Task: estimate the LAK result for wurtzite cadmium selenide (+6.75% shear, axes [0001] and [11-20]).
Answer: calculated min. direct gap 1.166 eV
When unstrained CdSe (P63mc) is measured, the band gap is 1.7 eV (bulk).

Q: What does r2SCAN+D3(BJ) give for oxygen [C2/m]?
A: The calculated min. direct gap is 1.321 eV.

Q: What does HSE06+D3 give for C10H8N6 [P21] (at 0.5 GPa)?
A: The calculated min. direct gap is 4.954 eV.

Q: What does HSE06 give for RbMgBiCl6 [P312] (at 4.5 GPa)?
A: The calculated min. direct gap is 4.929 eV and the median optical transition energy is 10.33 eV.

Q: What does revM06 give for ReSTe [F-43m]?
A: The calculated min. direct gap is 2.444 eV.

Q: What does r2SCAN+D3(BJ)-ATM+SOC give for BaMg2Si2O7 [C2/c] (+1% [100] uniaxial strain)?
A: The calculated min. direct gap is 5.561 eV.

Task: estimate the HSE06 result for SnO2 [C2/m].
Answer: calculated min. direct gap 3.358 eV
As measured, SnO2 (P42/mnm) has a band gap of 3.6 eV (bulk).

Task: estimate the HSE06@PBE result for TaNbO5 [Pm] (at 2.5 GPa).
Answer: calculated min. direct gap 4.368 eV

Q: What does PBEsol give for rock-salt CdS [Fm-3m] (remark: doubtful: the gap is so narrow that the bands may be crossed or inverted)?
A: The calculated min. direct gap is 1.797 eV.
As measured, CdS (P63mc) has a band gap of 2.42 eV.

Q: What does M05 give for 15R-silicon carbide?
A: The calculated min. direct gap is 5.068 eV.
Experiment gives SiC (3C, F-43m) a smallest direct gap of 6.0 eV (298 K).

Q: What does DD-r2SCANH give for C2H6Br2SSe [P2_1/c]?
A: The calculated min. direct gap is 4.255 eV.

Task: estimate the GW (G0W0@HSE06) result for ZrAs2O6F2 [P-3m1] (+1.2% [0001] uniaxial strain).
Answer: calculated min. direct gap 7.452 eV

Task: estimate the TASK result for Zn2MoO4 [C2/c] (remark: doubtful: the cell may not be fully relaxed).
Answer: calculated min. direct gap 0.943 eV

Task: estimate the PBE0@PBE result for cadmium carbonate [R-3c] (keeping the ZnCO3 lattice).
Answer: calculated min. direct gap 7.115 eV

Q: What does MN12-SX give for Al2SeSCl2 [Pm]?
A: The calculated min. direct gap is 4.873 eV, the directional harmonic mean hole mass ⟨1/mh*⟩⁻¹ is 0.697 m0 and the median optical transition energy is 8.868 eV.

Q: What does r2SCANh give for Sr3Ca3As4N2 [P-62m]?
A: The calculated min. direct gap is 1.758 eV.

Task: estimate the GW (G0W0@HSE06) result for CdH12TeO9 [R3] (keeping the MgH12TeO9 lattice).
Answer: calculated min. direct gap 7.066 eV

Q: What does mBJ give for Sc7AlN8 [Imm2] (at 8 GPa)?
A: The calculated min. direct gap is 2.340 eV.

Q: What does evGW@r2SCAN give for xenon [Im-3m]?
A: The calculated min. direct gap is 10.64 eV.
Experimentally, Xe (solid, Fm-3m) has a band gap of 9.3 eV (55 K).

Task: estimate the HSE06+D3(BJ) result for C24H18N6 [P-1] (at 0.5 GPa).
Answer: calculated min. direct gap 0.545 eV

Task: estimate the GW (G0W0@PBE) result for hafnium silicate [F-43m] (-1.2% [110] uniaxial strain).
Answer: calculated min. direct gap 7.042 eV

Q: What does r2SCAN0 give for C8H6O4S2W [P-1] (at 3 GPa)?
A: The calculated min. direct gap is 3.119 eV.

Q: What does DD-r2SCANH give for C8H4N2O2 [P2_1/c]?
A: The calculated min. direct gap is 5.747 eV.

Q: What does DD-r2SCANH give for C10H10O4Te2 [P-1] (at 0.5 GPa)?
A: The calculated min. direct gap is 4.774 eV.

Task: estimate the DSH result for barium germanate [R-3m] (keeping the BaSiO3 lattice).
Answer: calculated min. direct gap 6.499 eV

Q: What does r2SCAN give for copper nitride [Pm-3m] (ε_biax = +1.6% in the (110) plane, all other strains zero)?
A: The calculated min. direct gap is 0.893 eV.
In the lab, Cu3N (Pm-3m) shows a smallest direct gap of 2.15 eV (film, direct, activated reactive evaporation).

Task: estimate the HSE06 result for hafnium germanate [I4_1/a] (+6.75% shear, axes [110] and [001]).
Answer: calculated min. direct gap 6.333 eV, strain energy Es 11.84 meV per atom and stress in shear 5.449 GPa

Q: What does rev-vdW-DF2 give for W3Se2Te4 [P-6m2] (ε_biax = +2% in the (0001) plane, all other strains zero)?
A: The calculated min. direct gap is 0.305 eV.

Q: What does GFN1-xTB (tight binding) give for Ge2Si11C [Imm2] ((100)-plane biaxial strain: +0.8%)?
A: The calculated min. direct gap is 0.221 eV.

Task: estimate the mBEEF result for ordered Ga0.5Al0.5Se0.875S0.125 [P3m1] (ε_biax = +4.5% in the (0001) plane, all other strains zero).
Answer: calculated min. direct gap 0.681 eV

Task: estimate the DD-PBE0 result for AgGaCl3Br [P1].
Answer: calculated min. direct gap 5.932 eV

Task: estimate the HSE06 result for chalcopyrite zinc germanium phosphide [I-42d].
Answer: calculated min. direct gap 2.093 eV and directional harmonic mean hole mass ⟨1/mh*⟩⁻¹ 0.256 m0
In the lab, it shows a smallest direct gap of 2.37 eV (chalcopyrite, 300 K, A transition, pseudodirect material) and a hole mass of 0.5 m_e (chalcopyrite).